DFT results

Task: estimate the DFT-LDA result for Mn3PtN (P-4m2) (remark: doubtful: it includes the strain energy of another functional's geometry).
Answer: formation energy from the elements -0.5 eV atom⁻¹

Task: estimate the PET-OMAD-S+D3(BJ) (machine-learned potential) result for monoclinic Al4GaInN6 (Cm) (-0.8% biaxial strain in the (100) plane).
Answer: volume 11 A^3/atom

Q: What does PW91 give for BaNi2P2O8 (R-3)?
A: The theoretical energy gap is 1.7 eV.

Q: What does DFT-LDA give for tetragonal HfTiCN (P4/mmm) (+0.5% biaxial strain in the (001) plane)?
A: The volume is 11 A^3/atom.

Task: estimate the HSE03 result for rhombohedral yttrium oxide fluoride.
Answer: theoretical minimum direct band gap 6.401 eV
As measured, YOF (R-3m) has a band gap of 7.2 eV (powder).

Task: estimate the PET-OMat-S (machine-learned potential) result for trigonal ordered In0.5Al0.5N (P3m1) (-1% biaxial strain in the (0001) plane).
Answer: softest optical mode frequency at q = 0 (negative if unstable) 144.7 cm-1

Task: estimate the PET-OMat-S (machine-learned potential) result for C40 NbSi2 (P6422) (+3% uniaxial strain along [1-100]).
Answer: strain-induced change in total energy 11.21 meV per atom and applied uniaxial stress (σ > 0 for tension) 7.765 GPa

Task: estimate the MACE-MPA-0 (machine-learned potential) result for monoclinic ordered InP0.6Sb0.4 (Cm) (+3.6% biaxial strain in the (001) plane, other dimensions held).
Answer: strain-induced change in total energy 26.75 meV per atom and mean in-plane stress σ∥ (positive = tensile) 3.648 GPa

Task: estimate the DFT (PBE) result for an isolated sheet of Sn2Ge2P2IBr (+1.5% biaxial strain in its plane) (remark: doubtful).
Answer: conduction-band effective mass 0.38 m_e

Q: What does SevenNet-l3i5 (machine-learned potential) give for orthorhombic Sc2YN3 (Immm) (+0.5% uniaxial strain along [100])?
A: The volume is 13 A^3/atom.

Task: estimate the r2SCAN+rVV10 result for monoclinic Pt3S2Se4 (C2/m) (-0.8% biaxial strain in the (001) plane).
Answer: theoretical energy gap 0.0 eV

Q: What does DFT (PBEsol) give for orthorhombic Pt2Ir2Mo3W (Pmm2)?
A: The largest Mo–ligand distance in the first coordination shell is 2.803 Å.

Q: What does DFT (PBEsol) give for BaSrCd4Si4 (Cm) (+1% biaxial strain in the (001) plane)?
A: The theoretical energy gap is 0.0 eV.

Q: What does vdW-DF give for hexagonal Ru3LaSi2 (P6/mmm)?
A: The formation energy from the elements is -0.6 eV atom⁻¹.

Task: estimate the DFT (PBE) result for tetragonal YGe2NbO8 (I-4) (-2% uniaxial strain along [100]).
Answer: theoretical energy gap 2.9 eV

Q: What does DFT (PBE) give for hexagonal InMg14Sb (P-6m2)?
A: The density ρ is 2.607 g/cm3 and the average In-site bond length (12 nearest neighbors) is 3.194 Å.